Simulation summary

Formula; Space group; Theory; Volume [Å³/atom]; experiment
B2 RuAl; Pm-3m; r2SCAN; 13; volume = 13.39 Å³/atom (diffraction)